First-principles data

## Sb3Ga3N4As2 [No. 156]
LDA results
V/N: 18.2 Å³ per atom

## VTaS5 [No. 107], at 1 GPa
PET-OMat-S (machine-learned potential) results
V/N: 31.5 Å³ per atom

## L12 SnPt3
r2SCAN results
V/N: 16.4 Å³ per atom
observed: volume = 16.00 Å³/atom (diffraction)

## Pt3Zn2La [No. 65]
PET-OMat-S (machine-learned potential) results
V/N: 18.5 Å³ per atom

## ordered Ta0.25Nb0.75Sb [No. 43]
PBE results
V/N: 21.5 Å³ per atom

## TaLi5O5 [No. 12]
SevenNet-l3i5 (machine-learned potential) results
V/N: 10.0 Å³ per atom

## SnTi2Sr3O9 [No. 123], -1.6% uniaxial strain along [001]
PBEsol results
V/N: 12.3 Å³ per atom

## WCrO2 [No. 174]
PBE results
V/N: 11.1 Å³ per atom

## ordered Sn0.25Si0.75C [No. 8]
PBEsol results
V/N: 11.6 Å³ per atom

## calomel (mercurous chloride)
SevenNet-0+D3(BJ) (machine-learned potential) results
V/N: 27.9 Å³ per atom
observed: volume = 27.35 Å³/atom (diffraction)

## NbMoCN [P3m1], -2.4% biaxial strain in the (0001) plane
AM05 results
V/N: 10.1 Å³ per atom

## SnPb3 [No. 115]
r2SCAN results
V/N: 40.3 Å³ per atom

## hexagonal-diamond germanium [No. 194]
rVV10 results
V/N: 24.9 Å³ per atom
observed: Ge (Fd-3m): volume = 22.63 Å³/atom (298 K, diffraction)

## sinoite (disilicon dinitride oxide), +2% uniaxial strain along [001]
PBEsol+D3 results
V/N: 12.1 Å³ per atom
observed: unstrained Si2N2O (Cmc21): volume = 11.82 Å³/atom (diffraction)

## beta-quartz silica, -1% biaxial strain in the (0001) plane
PET-MAD-S 1.6 (machine-learned potential) results
V/N: 13.6 Å³ per atom
observed: unstrained SiO2 (P6222): volume = 13.23 Å³/atom (diffraction)

## ordered MoS1.5Se0.5 [No. 160]
GFN1-xTB (tight binding) results
remark: doubtful: it relaxed to a cell whose proportions differ from the given one's by over 8%
V/N: 18.3 Å³ per atom

## Al2RuBiO6 [No. 146]
PET-OMat-S (machine-learned potential) results
V/N: 10.8 Å³ per atom

## PdAu3Sn [P3m1]
r2SCAN results
V/N: 19.7 Å³ per atom

## Cu2AgCo5 [No. 6], -0.8% biaxial strain in the (100) plane
MACE-MPA-0 (machine-learned potential) results
V/N: 12.0 Å³ per atom

## FeNi [No. 221]
r2SCAN+rVV10 results
V/N: 11.3 Å³ per atom
observed: FeNi (P4/mmm): volume = 11.49 Å³/atom (diffraction)

## ZrO2 [Pca21], +1% biaxial strain in the (100) plane
PET-OMat-S (machine-learned potential) results
V/N: 11.8 Å³ per atom
observed: unstrained ZrO2 (Pca21): volume = 11.28 Å³/atom (diffraction)

## ordered WS0.5Se1.5 [No. 156], -1% uniaxial strain along [1-100]
PBE+D3(BJ) results
V/N: 19.1 Å³ per atom

## ordered Hf0.5Zr0.5O2 [No. 115]
PBEsol results
V/N: 11.0 Å³ per atom

## bismuth telluride (Bi2Te3) [No. 166], +0.5% biaxial strain in the (0001) plane
CHGNet 0.3.0+D3(BJ) (machine-learned potential) results
V/N: 33.6 Å³ per atom
observed: unstrained Bi2Te3 (R-3m): volume = 33.87 Å³/atom (diffraction)